{"compound": "CuGeSb2S5", "space_group": "P3m1", "method": "rev-vdW-DF2", "atomic volume [A^3/atom]": 20.7}
{"compound": "Pb2SeTe", "space_group": "R-3m", "method": "DFT (PBEsol)", "atomic volume [A^3/atom]": 30.8}
{"compound": "WO3 (tungsten(VI) oxide)", "space_group": "Pm-3m", "system": "(110) biaxial strain, ε = +0.8%", "method": "PET-OMat-S (machine-learned potential)", "atomic volume [A^3/atom]": 14.5, "measured": "unstrained WO3 (P21/c): volume 13.24 Å³/atom (diffraction)"}
{"compound": "beta-tin", "space_group": "I41/amd", "method": "DFT (PBE)", "atomic volume [A^3/atom]": 28.2, "measured": "volume 27.05 Å³/atom (diffraction)"}
{"compound": "L12 Pd3Au", "space_group": "Pm-3m", "method": "DFT (PBEsol)", "atomic volume [A^3/atom]": 15.1}
{"compound": "GaAs (gallium arsenide)", "method": "PET-OMat-S (machine-learned potential)", "atomic volume [A^3/atom]": 23.8, "measured": "volume 22.59 Å³/atom (diffraction)"}
{"compound": "TaNbCN", "space_group": "P4/mmm", "system": "(100) biaxial strain, ε = -1.2%", "method": "BLYP", "atomic volume [A^3/atom]": 11.4}
{"compound": "Hg4TeSe3", "space_group": "P-43m", "system": "(001) biaxial strain, ε = +1%", "method": "PET-OMat-S (machine-learned potential)", "atomic volume [A^3/atom]": 32.5}
{"compound": "Al5P3As2", "space_group": "I-4m2", "method": "DFT (PBE)", "atomic volume [A^3/atom]": 21.9}
{"compound": "TaNbO5", "space_group": "Pmm2", "system": "-1% uniaxial deformation along [001]", "method": "DFT (PBE)", "atomic volume [A^3/atom]": 14.1}
{"compound": "HfMo2N3", "space_group": "P-6m2", "system": "(10-10) biaxial strain, ε = +1.5%", "method": "DFT (PBE)", "atomic volume [A^3/atom]": 10.9}
{"compound": "MgZnO2", "space_group": "R-3m", "system": "-1.5% uniaxial deformation along [11-20]", "method": "DFT-LDA", "atomic volume [A^3/atom]": 9.1}
{"compound": "willemite-II silicon nitride", "method": "DFT (PBE)", "atomic volume [A^3/atom]": 9.8, "measured": "Si3N4 (P63/m): volume 10.39 Å³/atom (150 K, diffraction)"}
{"compound": "AgNO2 (silver nitrite)", "space_group": "Imm2", "system": "+2.4% uniaxial deformation along [100]", "method": "rVV10", "atomic volume [A^3/atom]": 13.8, "measured": "unstrained AgNO2 (Imm2): volume 14.10 Å³/atom (diffraction)"}
{"compound": "CaPbTe2", "space_group": "P4/mmm", "method": "revPBE", "atomic volume [A^3/atom]": 35.2}
{"compound": "C15 ZrV2", "method": "TPSS", "atomic volume [A^3/atom]": 16.1, "measured": "volume 17.15 Å³/atom (diffraction)"}